Simulation summary

PET-OMAD-S (machine-learned potential) run on delta′-NbN, biaxially strained by -3% in the (10-10) plane (remark: without LO-TO splitting) finished: ω_max(Γ) = 704 cm⁻¹
SevenNet-l3i5 (machine-learned potential) run on rhombohedral ZnTiCS [R3m] finished: E_form = -0.10 eV/atom
SevenNet-l3i5 (machine-learned potential) run on Cu2InAlS4 [P-3m1] finished: VRH shear modulus G = 16.00 GPa, isotropic Young's modulus in the Voigt–Reuss–Hill (VRH) scheme = 44.39 GPa, stiffness matrix element C11 = 76.15 GPa, stiffness matrix element C12 = 35.22 GPa, stiffness matrix element C13 = 52.40 GPa, stiffness matrix element C33 = 250.6 GPa
PBEsol run on tetragonal Au₂PdIn [P4/mmm], biaxially strained by -3% in the (001) plane finished: min. optical phonon freq. at Γ (imag. as negative) = 65.76 cm⁻¹
LDA run on rocksalt YAs finished: volume per atom = 23.1 Å³/atom [experiment: volume 24.21 Å³/atom (diffraction)]
PBE run on monoclinic InGaN₂ [Cm], uniaxial strain ∥ [100]: -1.6% finished: cell parameter a = 12.29 angstrom, length of lattice vector b = 3.402 angstrom, c-axis lattice parameter = 5.905 angstrom, density ρ = 6.428 g/cm3, average nearest-neighbor distance = 2.018 angstrom, minimum first-shell distance around In = 2.127 angstrom
PBE0 run on trigonal In₄Te₂SeS [P3m1] finished: calculated min. direct gap = 1.482 eV
PBE run on rhombohedral Al₃InO₆ [R3] finished: cell parameter a = 5.005 angstrom, c-axis lattice parameter = 13.46 angstrom, density ρ = 4.976 g/cm3, average nearest-neighbor distance = 1.912 angstrom
revTPSS run on IrCuAl6 [P-6m2] finished: electronic DOS in a window of about ±0.2 eV centered on the Fermi energy = 0.320 states/eV per atom
r2SCAN run on trigonal GaAlP₂ [P3m1], P3m1 chemical order, 38% hetero-pairs finished: volume per atom = 20.6 Å³/atom
PET-MAD-S 1.6 (machine-learned potential) run on Nb₄C₃Si MAX phase finished: E_form = -0.65 eV/atom
PET-OMAD-S (machine-learned potential) run on NaCl-type LaSb, at a pressure of 1 GPa finished: volume per atom = 33.6 Å³/atom [experiment: LaSb (Fm-3m) at ambient pressure: volume 34.35 Å³/atom (diffraction)]
SevenNet-0 (machine-learned potential) run on hexagonal CoFe [P-6m2] finished: volume per atom = 11.3 Å³/atom [experiment: CoFe (Pm-3m): volume 11.66 Å³/atom (diffraction)]
MACE-MPA-0 (machine-learned potential) run on hexagonal MoSiC₂ [P6₃mc], biaxially strained by +2% in the (0001) plane finished: volume per atom = 11.9 Å³/atom
r2SCAN run on LaVO3 [R-3c] finished: electronic DOS in a window of about ±0.2 eV centered on the Fermi energy = 0.534 states/eV per atom, spin polarization P close to the Fermi level = 100 %, max. atomic spin moment ms = 1.808 Bohr magnetons [experiment: LaVO3 (distorted perovskite): ordered moment 1.3 μB (for V, 4.2 K, neutron diffraction)]
PBE run on Pd5PtGeSi2 [Amm2] finished: electronic DOS in a window of about ±0.2 eV centered on the Fermi energy = 0.204 states/eV per atom